Calculated properties

Cu6Sn5 (112) surface in C2/c, No. 15; r²SCAN; r²SCAN adsorption energy E_ads of molecularly adsorbed H2O -0.33 eV
Bi3PtGe2O11 in Pnnn; r²SCAN; theoretical energy band gap 0.00 eV
LuI2 in P-3m1, No. 164; r²SCAN+D4; E_form -1.23 eV per atom
Sr2TeF2 (102) surface in I4/mmm, No. 139; r²SCAN; surface energy 0.56 J m⁻²
Al4SiC4 (112) surface in I-42m, No. 121; r²SCAN (remark: may be polar); surface energy 1.87 J m⁻²
Hf6Al3Ge7Te2 (001) surface in I-4m2, No. 119; r²SCAN+rVV10; vacuum work function 4.87 eV
AgSc23Te12S24 in Pmm2, No. 25; HSEsol; net magnetic moment μ 0.00 μB/atom
Sr5Bi2Te2 in R3; r²SCAN+rVV10; B0 33 GPa
monoclinic gallium oxide; r²SCAN; ρ_calc 5.93 g/cm3; cohesive energy per atom 4.93 eV per atom; vs measured: density = 5.88 g/cm³ (beta), cohesive energy = 4.94 eV per atom (heats of formation)
α-tin monosulfide in Pnma, No. 62; vdW-DF3-opt2; net magnetic moment μ 0.00 μB/atom
CaAg3Ti4O12 in Im-3; r²SCAN; volume 10.9 A^3/atom
Ce2ZrO6 in C2/c; r²SCAN; shear elastic modulus 43 GPa; Young's modulus (Y) 117 GPa
Rb2ZnSiTe4 in I-42m, No. 121; HSE06; theoretical smallest direct gap 2.07 eV; theoretical Eg^SOC 1.60 eV
CuAl3SnAs4Se in P1, No. 1; r²SCANh; theoretical energy band gap 1.49 eV
LiMg2Hf2TaN6 in Fddd, No. 70; r²SCAN; shear elastic modulus 147 GPa; Young's modulus (Y) 351 GPa
NdYB2N4 (001) surface in P1, No. 1; r²SCAN; surface energy 1.47 J m⁻²
RhBi in Cmcm, No. 63; PBEsol; net magnetic moment μ 0.00 μB/atom
Ba3Ge2S2 in P2/c, No. 13; HSE06; theoretical energy band gap 0.49 eV
ScHf4TaO12 in P21, No. 4; HSE06; ρ_calc 9.22 g/cm3; energy relative to competing phases 15 meV per atom
AgAl3As2S2 in P-4m2, No. 115; HSE06 with spin-orbit coupling where it matters, averaged at 300 K, over all directions; ⟨mh*⟩ (HSE06) 0.83 m0
Bi6Hf9Te16 in P3, No. 143; r²SCAN+rVV10; E_form -0.72 eV per atom
MgNi8Zn11Ge4 in Cm, No. 8; HSE06; theoretical energy band gap 0.00 eV
cubic titanium trialuminide; PBEsol; B0 112 GPa; vs measured: TiAl3 (I4/mmm): bulk modulus = 97 GPa (ultrasonic pulse echo)
Ta2Si3N6 in R-3m; HSE06; theoretical energy band gap 1.84 eV
Ba4La6Si6O25 in Pm; HSE06; theoretical smallest direct gap 4.33 eV
AgCu9Be5Si5Te20 (301) surface in I-4, No. 82; r²SCAN+rVV10 (remark: perhaps lowered by a distortion); surface energy 0.61 J m⁻²
Tl6W2TeO18 in P42/mnm, No. 136; r²SCAN+rVV10; volume 13.2 A^3/atom
Al6C3N2 (0001) surface in R-3m, No. 166; RPBE; E_ads(C) from RPBE 3.52 eV
Ni48Si12CAs4 in R-3m, No. 166, no spin; r²SCAN; theoretical energy band gap 0.00 eV
Li2FeAlO4 in C2221, No. 20; r²SCANh; theoretical smallest direct gap 4.20 eV; ρ_calc 3.06 g/cm3; energy relative to competing phases 43 meV per atom
thallium metavanadate in Pc, No. 7; r²SCAN; net magnetic moment μ 0.00 μB/atom
Fe2Al in P-3m1, No. 164, elements: metals; r²SCAN; lowest formation energy of an AB + BA antisite defect pair 0.67 eV